DFT results

monoclinic NaHSO4 (sodium bisulfate) in P21/c, #14, conduction-band electrons | HSE06 with spin–orbit coupling | (PF/τ)_max (300 K): 3.1 ×10¹⁰ W/(m K² s) | (PF/τ)_max (600 K): 8.5 ×10¹⁰ W/(m K² s) | (PF/τ)_max (900 K): 16 ×10¹⁰ W/(m K² s)
tetragonal YAgSe2 in P-421m, #113, at 300 K | r2SCAN | lattice thermal conductivity κL: 1.5 W m⁻¹ K⁻¹ | isotopically pure lattice thermal conductivity: 1.5 W m⁻¹ K⁻¹ | κ_lat (grain size 100 nm): 1.1 W m⁻¹ K⁻¹ | phonon thermal diffusivity Dph: 0.94 mm²/s | constant-volume heat capacity: 1.63 MJ/(m³ K) | heat-capacity-weighted mean anharmonic linewidth relative to frequency (%): 3.9
CaMo2O7 in P21 | r2SCAN (remark: signs depend on the cell's orientation) | piezoelectric stress constant (e34): 0.08 C/m2 | piezoelectric stress constant (e36): 0.02 C/m2
calcite-type scandium borate | r2SCAN | dω_max/dP: 4.6 cm-1/GPa | Grueneisen coefficient of the highest-lying vibrational mode: 0.63 | smallest Gruneisen parameter of phonon modes at 50 cm-1 and above: -1.43 | volumetric elastic modulus: 170 GPa; vs experiment: bulk modulus = 166 GPa (synchrotron powder XRD in a diamond anvil cell at room temperature)
BiIn2SbO8 in Cmmm, at 300 K | r2SCAN | median mean free path of heat carriers: 59 nm | median group velocity of heat-carrying phonons: 3.1 km s⁻¹ | median relaxation time of heat-carrying phonons: 18 ps
orthorhombic AlSiP3 in Pnma, #62 | r2SCAN | highest phonon frequency ω_max: 514 1/cm | phonon band center: 308 1/cm | Debye temp. (from avg. phonon frequency): 591 K | largest gap in the phonon spectrum: 15 1/cm | energy of zero-point lattice vibrations: 57.3 meV atom⁻¹ | heat capacity per unit mass at constant volume and 298 K: 0.691 J/(g K)
BaMoF6 in P-1 | r2SCAN+U | rms vibrational amplitude of barium along a single axis at T = 298 K: 0.102 angstrom | rms vibrational amplitude of molybdenum along a single axis at T = 298 K: 0.089 angstrom | rms vibrational amplitude of fluorine along a single axis at T = 298 K: 0.128 angstrom
BiTeSe in C2/m, electrons | HSE06 with spin–orbit coupling | Seebeck coefficient (1e+18 cm⁻³ doping, 600 K): -57 uV/K | Seebeck coefficient (1e+19 cm⁻³ doping, 600 K): -304 uV/K | Seebeck coefficient (1e+20 cm⁻³ doping, 600 K): -168 uV/K | Seebeck coefficient (1e+21 cm⁻³ doping, 600 K): -102 uV/K
Li3PS4 in Pmn21 | r2SCAN | ferroelectric switching barrier (upper bound): 227 meV atom⁻¹ | upper limit on the depth of the polar energy well: 227 meV atom⁻¹ | upper limit on the intrinsic ferroelectric switching field Esw: 65.6 MV/cm | energy of the nonpolar reference structure relative to the polar phase: 227 meV atom⁻¹
ferroelectric strontium bismuth niobate, hole transport | r2SCAN with spin–orbit coupling | Seebeck coefficient (1e+18 cm⁻³ doping, 900 K): 838 uV/K | Seebeck coefficient (1e+19 cm⁻³ doping, 900 K): 639 uV/K | Seebeck coefficient (1e+20 cm⁻³ doping, 900 K): 441 uV/K | Seebeck coefficient (1e+21 cm⁻³ doping, 900 K): 244 uV/K
rhombohedral CoAl2Cr3S8 in R3m, #160, at 300 K | r2SCAN | ω at 50% κph accumulation (100 nm grains): 84 1/cm | ω at 90% κph accumulation (100 nm grains): 195 1/cm
double perovskite Ca2CoWO6 | HSE06 | high-frequency relative permittivity: 4.39 | optical index n: 2.10 | birefringence Δn: 0.031 | below-gap reflectance: 0.125 | αe: 14.8 Å³ per formula unit